With r2SCAN+rVV10, we obtain for tetragonal BaAg2BiSb (P4/nmm, no. 129) a Bi 6p orbital occupancy per atom of 3.7, a mean energy of the filled bismuth 6p states measured from the Fermi level of -2.74 eV, a Sb 5s orbital occupancy per atom of 1.7, a mean energy of the filled antimony 5s states measured from the Fermi level of -9.40 eV, a Sb 5p orbital occupancy per atom of 4.4 and a mean energy of the filled antimony 5p states measured from the Fermi level of -2.42 eV. With r2SCAN, we obtain for orthorhombic La3Mg2Sn (Cmmm, no. 65) (remark: metallic, and in good metals electrons carry most of the heat) a Pugh's ratio B/G of 2.08, a speed of sound (longitudinal) of 3.55 km/s, a vt of 1.92 km/s, a mean sound speed of 2.14 km/s, a Debye characteristic temperature of 203 K and a glass limit of κ_lat of 0.41 W m-1 K-1. With r2SCAN + spin-orbit coupling, we obtain for CaHf(PO4)2 (C2/m) a spin splitting of the valence band of 0.00 meV, a valence-band spin-splitting strength αv of 0.00 eV Å, a spin-orbit-induced spin splitting in the conduction band of 0.00 meV and a conduction-band spin-splitting coefficient α of 0.00 eV Å. With r2SCAN+rVV10, we obtain for tetragonal SrPdBi (I41md, no. 109) a V/N of 28.4 Å³ per atom. Calculations on In15SnBi4 (P4/mmm) with r2SCAN+rVV10 yield a reflectivity at 450 nm of 82 %, a reflectivity at 550 nm of 81 %, a reflectivity at 633 nm of 80 % and a reflectivity at 650 nm of 81 %. With r2SCAN+rVV10, we obtain for monoclinic CePu2I6 (C2/m, no. 12) a V/N of 39.6 Å³ per atom. Calculations on orthorhombic Sr4BiSbO (Cmcm, no. 63) with r2SCAN+rVV10 yield a nearest-neighbour Sr–O distance of 2.49 angstrom, a nearest-neighbour Sr–Sb distance of 3.33 angstrom and a nearest-neighbour Sr–Bi distance of 3.39 angstrom. With r2SCAN, we obtain for triclinic C6H7Cl2N (P-1, no. 2) a r2SCAN gap without SOC of 2.85 eV. Calculations on monoclinic Cu2NiPaO6 (C2/c, no. 15) with r2SCAN+U yield a nearest-neighbour Cu–O distance of 1.89 angstrom, a nearest-neighbour Ni–O distance of 1.90 angstrom and a nearest-neighbour Pa–O distance of 2.14 angstrom. Calculations on orthorhombic Rb2OsBr2Cl4 (Fmmm, no. 69) with r2SCAN+rVV10 yield a nearest-neighbour Os–Cl distance of 2.31 angstrom, a nearest-neighbour Os–Br distance of 2.50 angstrom and a nearest-neighbour Rb–Cl distance of 3.51 angstrom. With r2SCAN+rVV10, we obtain for trigonal Rb2GdYSe4 (P-3m1, no. 164) an average spin moment per Gd atom including induced moments of 7 μ_B. With r2SCAN+U+rVV10, we obtain for monoclinic CoVI6 (C2/m, no. 12) a V/N of 34.1 Å³ per atom. Calculations on tetragonal Ir3InAl2 (P4/mmm, no. 123) with r2SCAN yield an Ir 5d orbital occupancy per atom of 8.2, a mean energy of the filled iridium 5d states measured from the Fermi level of -3.22 eV, an In 5s orbital occupancy per atom of 0.9, a mean energy of the filled indium 5s states measured from the Fermi level of -7.40 eV, an In 5p orbital occupancy per atom of 2.1 and a mean energy of the filled indium 5p states measured from the Fermi level of -4.71 eV. Calculations on hexagonal CaYGa (P63/mmc, no. 194) with r2SCAN yield a Ca 3d PDOS at EF (states/eV/Ca atom) of 0.10, an Y 4d PDOS at EF (states/eV/Y atom) of 0.15, a Ga 4s PDOS at EF (states/eV/Ga atom) of 0.002 and a Ga 4p PDOS at EF (states/eV/Ga atom) of 0.083. With r2SCAN, we obtain for Y3Mg2Ir2PtZn (Amm2) a Zn 3d orbital occupancy per atom of 10 and a mean energy of the filled zinc 3d states measured from the Fermi level of -7.30 eV. With r2SCAN+rVV10, we obtain for monoclinic Tl6At5Br (C2/m, no. 12) a nearest-neighbour Tl–Br distance of 3.31 angstrom and a nearest-neighbour Tl–At distance of 3.50 angstrom. With r2SCAN + spin-orbit coupling, we obtain for tetragonal V5Ru4Rh (P4/mmm, no. 123) a magnetocrystalline anisotropy constant of -0.092 MJ/m³, a magneto-crystalline anisotropy energy E_MCA of -0.016 meV per magnetic atom and a μ₀M_spin of 0.44 T. Calculations on CsCl-type CsI with r2SCAN+rVV10 yield a V/N of 46.7 Å³ per atom. In experiments on CsI (Pm-3m), the volume is 47.62 Å³/atom (diffraction). With r2SCAN+U+rVV10, we obtain for trigonal Rb3Mn2GeCl9 (P-3m1, no. 164) an energy separation to the next valence band of the same spin of 0.98 eV. With r2SCAN+U+rVV10, we obtain for hexagonal Cs3W2Cl9 (P63/mmc, no. 194) a size of the spin moment per tungsten atom with spin-orbit interaction included of 1.75 μ_B. With r2SCAN, we obtain for tetragonal CaRhP (I41md, no. 109) a ħω_p of 3.38 eV, a root mean square (RMS) electron velocity on the Fermi surface of 4.02 ×10⁵ m/s, a ρ0 × λ of 21.2 ×10⁻¹⁶ Ω m², a lowest plasma frequency ωp of 3.31 eV, a largest principal value of ωp of 3.41 eV and a ρλ along the most favorable axis of 18.1 ×10⁻¹⁶ Ω m². With r2SCAN, we obtain for monoclinic Rb2KInF6 (P21/c, no. 14) a bulk modulus K of 37 GPa. Calculations on orthorhombic NaGaOSe (Pmc21, no. 26) with r2SCAN yield an energy above hull (E_hull) of 9 meV per atom, an E_coh per atom of 3.86 eV/atom and a D_calc of 3.90 g/cm3. Calculations on orthorhombic YZr2 (Cmcm, no. 63) with r2SCAN yield a mean Bader effective charge QB of Y of 1.10 e and a mean Bader effective charge QB of Zr of -0.55 e.